First-principles data

According to PBE+D3(BJ), Ga3Sb2PAs4 (space group R3m, #160) (on the lattice of Ga3Al2PAs4) has a density of states within about 0.2 eV of the Fermi level of 0.426 states/eV per atom.

Experimentally, unstrained GeS2 (I-42d) has a volume of 22.88 Å³/atom (diffraction). According to PET-OMat-S (machine-learned potential), germanium disulfide (GeS2) (space group I-42d, #122) (+2% uniaxial strain along [110]) has a volume of 25.8 Å³/atom.

According to MACE-MPA-0+D3(BJ) (machine-learned potential), MoSSe (space group P-6m2, #187) (+1% biaxial strain in the (0001) plane) has a lowest optical phonon at the zone centre (negative if imaginary) of 21.37 cm⁻¹.

At the DFT-PBEsol level, ordered Hf0.5Zr0.5N (space group P4mm, #99) (-2% biaxial strain in the (001) plane) shows a density of states within about 0.4 eV of the Fermi level of 0.290 states/eV per atom and a mean in-plane stress, positive in tension of -16.11 GPa.

According to DFT-PBEsol, Sc2AlN3 (space group P-3m1, #164) (P3m1 order with 33% unlike pairs) has a formation energy of -1.77 eV/atom.

According to DFT (r2SCAN), SnGe2Te3 (space group Cm, #8) has a lattice constant a of 7.876 Å, a lattice constant b of 4.282 Å, a lattice constant c of 10.59 Å, a density of 6.021 g/cm³, a mean distance to the nearest neighbour of 2.848 Å and a β of the conventional cell of 92.20 °.

At the DFT-PBEsol level, Al6PAs2Sb3 (space group P3m1) (+0.75% biaxial strain in the (0001) plane) shows a hole mass (harmonic mean over directions) of 0.248 m_e, an energy relative to the unstrained cell of 1.145 meV/atom and a mean in-plane stress, positive in tension of 0.975 GPa.

According to RPBE, barium aluminum tantalate (Ba2AlTaO6) (space group Fm-3m, #225) (started as R-3) has a bulk modulus of 149 GPa.

At the HSE06@PBE level, GaAl2AsSb2 (space group Imm2, #44) shows a calculated smallest direct gap of 1.243 eV.

According to DFT-PBE, Ti6GaPb (space group P-6m2, #187) (at 4 GPa) has a volume of 17.0 Å³/atom.

At the DFT-PBEsol level, chalcopyrite silver gallium selenide (-1.2% biaxial strain in the (001) plane) shows a lowest optical phonon at the zone centre (negative if imaginary) of 24.51 cm⁻¹.

At the PET-OMat-S (machine-learned potential) level, HfZr3C3N (space group R3m, #160) (+1.6% biaxial strain in the (11-20) plane) shows a volume of 13.0 Å³/atom.

At the DFT-PBEsol level, W3Ru8Al (space group R3m, #160) (on the lattice of Nb3Ru8Al) shows a density of states within about 0.4 eV of the Fermi level of 1.189 states/eV per atom.

According to DFT-PBEsol, CoAgCuAl (space group I-4m2, #119) (+2% biaxial strain in the (001) plane) has a lattice constant a of 3.732 Å, a lattice constant c of 7.543 Å, a density of 8.133 g/cm³, a mean distance to the nearest neighbour of 2.639 Å, a shortest distance from Ag to its first shell of neighbours of 2.639 Å and a longest distance from Ag to its first shell of neighbours of 2.653 Å.

According to HSE06@PBE, La2YNbO7 (space group Ama2, #40) has a calculated band gap of 4.87 eV.

At the DFT-PBEsol level, NaCu2 (space group P6/mmm, #191) (remark: doubtful) shows a mean Fermi velocity of 9.741 10⁵ m/s.